DFT results

Within PBEsol, MgTiO3 (Pm-3m) (remark: without LO-TO splitting) is found to have a highest optical phonon frequency at Γ of 642 cm⁻¹. As measured, MgTiO3 (R-3) has a highest zone-centre phonon of 714 cm⁻¹ (powder, 293 K, Raman spectroscopy).
Within PBE, Lu3GaO6 (R3) (remark: without LO-TO splitting) is found to have a highest optical phonon frequency at Γ of 598 cm⁻¹.
CaSe2 (I4/mmm) (+2% axial strain in the [001] direction) was studied in PBEsol+D3 (remark: without LO-TO splitting), where its highest optical phonon frequency at Γ equals 226 cm⁻¹.
MgCdS2 (R3m) was studied in PET-MAD-S 1.6 (machine-learned potential) (remark: without LO-TO splitting), where its highest optical phonon frequency at Γ equals 344 cm⁻¹.
CaZnBiF (P4/nmm) was studied in PBEsol (remark: without LO-TO splitting), where its highest optical phonon frequency at Γ equals 248 cm⁻¹.
Within r2SCAN, L10 FePt (P4/mmm) (remark: without LO-TO splitting) is found to have a highest optical phonon frequency at Γ of 240 cm⁻¹.
HfSSe (P3m1) (-1.5% axial strain in the [1-100] direction) was studied in PET-OMAD-S+D3(BJ) (machine-learned potential) (remark: without LO-TO splitting), where its highest optical phonon frequency at Γ equals 312 cm⁻¹.
GeTi2O6 (C222) was studied in rigid-ion Morse (force field) (remark: without LO-TO splitting), where its highest optical phonon frequency at Γ equals 1006 cm⁻¹.
Within PBEsol, CaZrMoO6 (P312) (remark: without LO-TO splitting) is found to have a highest optical phonon frequency at Γ of 742 cm⁻¹.
LiBr (P63mc) (at the lattice parameters of LiCl) was studied in PBE (remark: without LO-TO splitting), where its highest optical phonon frequency at Γ equals 412 cm⁻¹. Experiment gives LiBr (Fm-3m) a highest zone-centre phonon of 170 cm⁻¹ (film, far-infrared transmission).
Within PBEsol, rutile SnO2 (P42/mnm) (+3% uniaxial strain along [001]) (remark: without LO-TO splitting) is found to have a highest optical phonon frequency at Γ of 728 cm⁻¹. Experimentally, unstrained SnO2 (rutile, P42/mnm) has a highest zone-centre phonon of 782 cm⁻¹ (single crystal, B2g, Raman active).
SnSi3C4 (P-43m) was studied in PBEsol (remark: without LO-TO splitting), where its highest optical phonon frequency at Γ equals 786 cm⁻¹.
C15 ZrV2 (Fd-3m) (+1.2% biaxial strain in the (001) plane) was studied in PBEsol (remark: without LO-TO splitting), where its highest optical phonon frequency at Γ equals 252 cm⁻¹.
SnHg3Se2Te2 (C2/m) was studied in MACE-MPA-0 (machine-learned potential) (remark: without LO-TO splitting), where its highest optical phonon frequency at Γ equals 155 cm⁻¹.
Within PET-OMat-S (machine-learned potential), rock-salt InTe (at 6 GPa) (remark: without LO-TO splitting) is found to have a highest optical phonon frequency at Γ of 103 cm⁻¹.
Within PBEsol, Ba2HfTiO6 (Fm-3m) (remark: without LO-TO splitting) is found to have a highest optical phonon frequency at Γ of 780 cm⁻¹.
Within r2SCAN, TaNbP2 (Imm2) (+2.4% equibiaxial strain in (010)) (remark: without LO-TO splitting) is found to have a highest optical phonon frequency at Γ of 386 cm⁻¹.
TiHf2O6 (C222) was studied in r2SCAN (remark: without LO-TO splitting), where its highest optical phonon frequency at Γ equals 966 cm⁻¹.
L12 Ag3In was studied in PBE (remark: without LO-TO splitting), where its highest optical phonon frequency at Γ equals 140 cm⁻¹.
A sheet of PbO (+0.5% biaxial strain in its plane) was studied in PBE (remark: without LO-TO splitting), where its highest optical phonon frequency at Γ equals 456 cm⁻¹.
sinoite (Si2N2O) (-1.2% axial strain in the [100] direction) was studied in LDA (remark: without LO-TO splitting), where its highest optical phonon frequency at Γ equals 1094 cm⁻¹.
LaLuO3 (P3m1) was studied in MACE-MPA-0 (machine-learned potential) (remark: without LO-TO splitting), where its highest optical phonon frequency at Γ equals 504 cm⁻¹.
InGaO3 (P63/mmc) was studied in PET-OMat-S (machine-learned potential) (remark: without LO-TO splitting), where its highest optical phonon frequency at Γ equals 626 cm⁻¹.
Within SevenNet-0 (machine-learned potential), InSn2NbO6 (P4/mmm) (remark: without LO-TO splitting) is found to have a highest optical phonon frequency at Γ of 710 cm⁻¹.
Within PET-OMat-S (machine-learned potential), GeBi2SeTe3 (Imm2) (remark: without LO-TO splitting) is found to have a highest optical phonon frequency at Γ of 222 cm⁻¹.
In8Se5S3 (P3m1) was studied in MACE-MPA-0+D3(BJ) (machine-learned potential) (remark: without LO-TO splitting), where its highest optical phonon frequency at Γ equals 272 cm⁻¹.
tetragonal perovskite PbTiO3 (-1.2% axial strain in the [100] direction) was studied in PBE (remark: without LO-TO splitting), where its highest optical phonon frequency at Γ equals 751 cm⁻¹. Experimentally, unstrained PbTiO3 (tetragonal, P4mm) has a highest zone-centre phonon of 794 cm⁻¹ (single crystal, A1(LO3) mode, Raman).
Within PBEsol, L12 TiPt3 (remark: without LO-TO splitting) is found to have a highest optical phonon frequency at Γ of 178 cm⁻¹.
Within SevenNet-l3i5 (machine-learned potential), CdSrCuO3 (Imm2) (remark: without LO-TO splitting) is found to have a highest optical phonon frequency at Γ of 553 cm⁻¹.
Within MACE-MPA-0 (machine-learned potential), CuAu-I-type Ga2SbAs (-0.8% equibiaxial strain in (110)) (remark: without LO-TO splitting) is found to have a highest optical phonon frequency at Γ of 228 cm⁻¹.
SrLa2SnO6 (P21/c) was studied in SevenNet-0 (machine-learned potential) (remark: without LO-TO splitting), where its highest optical phonon frequency at Γ equals 588 cm⁻¹.
Within MACE-MPA-0 (machine-learned potential), ZrSi5C4Ge2 (R3) (remark: without LO-TO splitting) is found to have a highest optical phonon frequency at Γ of 606 cm⁻¹.